GGA-PBEsol gives La3YN4 (space group #221) a volume of 17.2 Å³ per atom.
r2SCAN+D3(BJ) predicts that V3Cu (space group Cmmm) has a volume of 12.5 Å³ per atom.
r2SCAN+SOC gives Pd6Pt2ZnCd3 (space group I4mm) a volume of 15.7 Å³ per atom.
r²SCAN predicts that Cs2CaF4 (space group #139) has a volume of 21.4 Å³ per atom.
GGA-PBEsol gives Na2Nb2Se3Te (space group #8) a volume of 21.1 Å³ per atom.
GGA-PBEsol predicts that TiIn3Al4N8 (space group #156) has a volume of 12.6 Å³ per atom.
GGA-PBEsol predicts that Cd3S2O (space group Cc) has a volume of 21.2 Å³ per atom.
GGA-PBEsol gives NbWGe2Si2 (space group #12) a volume of 14.7 Å³ per atom.
r2SCAN+rVV10 gives RbAgHgSe2 (space group #119) a volume of 27.0 Å³ per atom.
GGA-PBEsol gives YFeGe2 (space group R-3m) (remark: not the ground state) a volume of 17.0 Å³ per atom.
r²SCAN predicts that Mg3Ni2PdGa3 (space group #174) has a volume of 14.9 Å³ per atom.
HSE predicts that NaIn2I3 (space group #71) has a volume of 40.6 Å³ per atom.
r²SCAN predicts that Mg2Sc2Pt3 (space group #166) has a volume of 18.5 Å³ per atom.
In experiments on AgAlS2 (P3m1), the volume is 18.14 Å³/atom (diffraction). TPSS gives AgAlS2 (space group #156) a volume of 18.5 Å³ per atom.
Experimentally, CsCu5Se3 (Pmma) has a volume of 20.49 Å³/atom (300 K, diffraction). SevenNet-l3i5 (machine-learned potential) gives CsCu5Se3 (space group Pmma) a volume of 20.9 Å³ per atom.
In experiments on NbRh (P4/mmm), the volume is 15.38 Å³/atom (diffraction). r²SCAN gives NbRh (space group #11) a volume of 15.8 Å³ per atom.
r²SCAN gives Cs3Rb2AuSb2 (space group #166) a volume of 43.5 Å³ per atom.
r2SCAN+SOC gives Ba3SrBi2S (space group #71) a volume of 42.8 Å³ per atom.
PET-OMat-S (machine-learned potential) predicts that ordered Mg0.2Zn0.8Zr (space group #123) has a volume of 19.3 Å³ per atom.
PET-OMAD-S (machine-learned potential) gives CdAl4SbAsP2Se (space group #6) a volume of 23.8 Å³ per atom.
EAM (force field) gives PtNi5Al6 (space group #65) a volume of 13.4 Å³ per atom.
CHGNet 0.3.0 (machine-learned potential) predicts that NaNdO2 (space group #141) has a volume of 15.7 Å³ per atom.
GGA-PBEsol gives MnNi3Te2Se2 (space group Cmm2) a volume of 19.9 Å³ per atom.
r²SCAN predicts that Cs4Ac3YTe8 (space group #12) has a volume of 44.9 Å³ per atom.
r²SCAN predicts that MgCdZn4O6 (space group Cmmm) has a volume of 10.4 Å³ per atom.
PET-OMAD-S (machine-learned potential) predicts that Mg2CdZnS4 (space group #8) has a volume of 22.2 Å³ per atom.
GGA-PBEsol gives RuCuAl4 (space group #123) a volume of 16.3 Å³ per atom.
GGA-PBEsol gives Ti2SiWC4 (space group Cm) a volume of 12.2 Å³ per atom.
r²SCAN gives Rh8Ni6SnGe (space group #65) (remark: doubtful) a volume of 13.1 Å³ per atom.
GGA-PBEsol predicts that Cu2GaBSe3S (space group Pm) has a volume of 18.3 Å³ per atom.
EAM (force field) gives Pd2Au8Ag (space group #12) a volume of 16.5 Å³ per atom.
r²SCAN gives Hf2PdSi2 (space group Immm) a volume of 16.5 Å³ per atom.